LiGaTe₂ (lithium gallium telluride) in R3m was studied in DFT (PBE), where its formation energy equals -0.5 eV/atom.
Within SevenNet-0 (machine-learned potential), rhombohedral LaOF in R-3m is found to have a formation energy of -3.9 eV/atom. Experimentally, it has a formation enthalpy of -4.184 eV/atom (powder, 298 K, oxide melt drop solution calorimetry).
Within DFT-LDA, Ba₂CoNbO₆ (barium cobalt niobium oxide) in P4/mmm (remark: doubtful: it includes the strain energy of another functional's geometry) is found to have a formation energy of -2.7 eV/atom.
Sc₄GaN₅ (scandium gallium nitride) in R-3m was studied in PET-MAD-S 1.6 (machine-learned potential), where its formation energy equals -1.8 eV/atom.
Ba₂SrZr₃O₉ (barium strontium zirconium oxide) in Cmmm was studied in DFT (PBE), where its formation energy equals -3.3 eV/atom.
Within DFT-LDA, InAlO₃ (indium aluminum oxide) in R32 is found to have a formation energy of -2.5 eV/atom.
Within PET-OMat-S (machine-learned potential), YScInN₃ (yttrium scandium indium nitride) in Imm2 is found to have a formation energy of -1.1 eV/atom.
Within MACE-MPA-0 (machine-learned potential), NiCuIn intermetallic in P3m1 is found to have a formation energy of 0.1 eV/atom.
Within DFT (PBEsol), Ti2Au3In3 in Amm2 is found to have a formation energy of -0.2 eV/atom.
Within MACE-MPA-0 (machine-learned potential), WC-type TaC is found to have a formation energy of -0.3 eV/atom. Experiment gives TaC (Fm-3m) a formation enthalpy of -144.7 kJ/mol (298 K).
CuSnO₂ (copper tin oxide) in P4mm was studied in PBE+D3(BJ), where its formation energy equals -0.8 eV/atom.
Lu₂CoAl₃ intermetallic in P6₃/mmc was studied in DFT (PBE), where its formation energy equals -0.5 eV/atom.
Ir₂Cu₃Al₃ intermetallic in P-6m2 was studied in DFT (PBEsol), where its formation energy equals -0.3 eV/atom.
Within vdW-DF, Sr₂SnGeF₈ in P4mm (remark: doubtful: it includes the strain energy of another functional's geometry) is found to have a formation energy of -3.2 eV/atom.
Within MACE-MPA-0 (machine-learned potential), KPbAs (potassium lead arsenide) in P6₃/mmc is found to have a formation energy of -0.2 eV/atom.
NaBiS₂ (sodium bismuth sulfide) in R-3m was studied in DFT (PBE), where its formation energy equals -0.7 eV/atom.